Calculated properties

In experiments on unstrained CsO4Cl (F-43m), the volume is 21.01 Å³/atom (diffraction). We ran SevenNet-l3i5 (machine-learned potential) on cubic CsO4Cl (F-43m, no. 216) (ε_biax = +2.4% in the (111) plane) and found that its V/N is 22 Å3/atom.

When Co4InTl (P-6m2) (at 6 GPa) is calculated with LDA, the electronic DOS in a window of about ±0.2 eV centered on the Fermi energy is 1.756 states/eV per atom, the spin polarization near the Fermi level is -65.84 % and the largest atomic spin magnetic moment is 1.239 μB.

We ran PBEsol on GeSi2O6 (C222) (-0.75% uniaxial strain along [001]) and found that its V/N is 15 Å3/atom.

When monoclinic ordered Hg0.125Zn0.875Se0.125Te0.875 (Pm, no. 6) ([001] axis strained uniaxially by -1%) is calculated with PET-OMat-S (machine-learned potential), the V/N is 29 Å3/atom.